Computed values

Compound & Symmetry & Case & Functional & Calculated E_gap [eV] & lab value \\
\hline
zircon-type DyVO4 & - & - & HSE06 hybrid DFT & 3.90 & band gap 3.65 eV (powder, diffuse reflectance) \\
black P & Cmce & +3% shear strain between [100] and [001] & HSE06+D3(BJ) & 0.00 & unstrained P (orthorhombic layered black phosphorus, Cmce): band gap 0.3 eV (electrical measurements) \\
In2Ga2BAs5 & No. 119 & uniaxial strain ∥ [110]: +4.5%, transverse dimensions constant & HISS & 0.66 & - \\
LiVOsSi & No. 216 & - & HSE06 hybrid DFT & 0.95 & - \\
In2LuAlSe2S4 & No. 1 & - & HSE06 hybrid DFT & 1.95 & - \\
FeCoAl2 & No. 225 & P = 10 GPa & HSE06 hybrid DFT & 0.00 & - \\
TiCoIrAl & No. 47 & lattice fixed to that of TiCoNiAl & HISS & 0.00 & - \\
ScCuIn & No. 216 & lattice fixed to that of ScZnIn & WC & 0.00 & - \\